First-principles data

| formula | symmetry | method | result | observed |
|---|---|---|---|---|
| BaCuSeF | P4/nmm | hybrid DFT (HSE06) | lattice parameter a 4.240 Å; unit-cell edge length c 9.200 Å; crystal density 6.002 g/cm^3; average nearest-neighbor distance 2.591 Å; shortest interatomic distance 2.548 Å | a = 4.239, c = 9.122 Å |
| SrScCuTe3 | Cmcm | hybrid DFT (HSE06) | mean atomic volume 28 Å³/atom | - |